DFT-HSE06 predicts that MgAlGaSnAs₄ (I-4) (under an applied pressure of 1 GPa) (remark: without LO-TO splitting) has a highest zone-center phonon of 344 cm⁻¹.
DFT-HSE06 gives ZnTeO4 (P2/c) (remark: without LO-TO splitting) a highest zone-center phonon of 813 cm⁻¹.
MACE-MPA-0 (machine-learned potential) gives Zr₃ZnPtNiAl₃ (P-6) (remark: without LO-TO splitting) a highest zone-center phonon of 324 cm⁻¹.
SevenNet-l3i5 (machine-learned potential) gives NaBSiS₄ (I-4) (remark: without LO-TO splitting) a highest zone-center phonon of 607 cm⁻¹.
DFT-r2SCAN predicts that Hf₄PdHg (P4/mmm) (remark: without LO-TO splitting) has a highest zone-center phonon of 165 cm⁻¹.
MACE-MPA-0 (machine-learned potential) gives WIr2Cu (I4/mmm) (remark: without LO-TO splitting) a highest zone-center phonon of 200 cm⁻¹.
DFT-PBEsol gives 2H-SiC (P63mc) (+2.25% shear strain between [11-20] and [1-100]) (remark: without LO-TO splitting) a highest zone-center phonon of 826 cm⁻¹. In experiments on unstrained SiC (3-layer polytype, F-43m), the highest zone-centre phonon is 795 cm⁻¹ (Raman).
rev-vdW-DF2 predicts that infinite-layer CaCuO₂ (ε_[100] = +1%, uniaxial) (remark: without LO-TO splitting) has a highest zone-center phonon of 606 cm⁻¹. In the lab, CaCuO2 (infinite-layer, P4/mmm) shows a highest zone-centre phonon of 573 cm⁻¹ (film, 300 K, infrared reflectivity).
DFT-PBEsol predicts that LiO (dilithium peroxide) (P-62m) (remark: without LO-TO splitting) has a highest zone-center phonon of 893 cm⁻¹. In the lab, LiO (P63/mmc) shows a highest zone-centre phonon of 788 cm⁻¹ (powder, Raman).
PET-OMAD-S (machine-learned potential) gives Y₂HfTi₃Ir₄ (C222) (ε_[100] = +0.8%, uniaxial) (remark: without LO-TO splitting) a highest zone-center phonon of 317 cm⁻¹.
CHGNet 0.3.0 (machine-learned potential) predicts that SrCd2O3 (Cmmm) (remark: without LO-TO splitting) has a highest zone-center phonon of 559 cm⁻¹.
rVV10 predicts that 2H-WSe2 (P63/mmc) (+1.5% shear strain between [11-20] and [0001]) (remark: without LO-TO splitting) has a highest zone-center phonon of 290 cm⁻¹. In the lab, unstrained WSe2 (P63/mmc) shows a highest zone-centre phonon of 310 cm⁻¹ (resonant Raman scattering).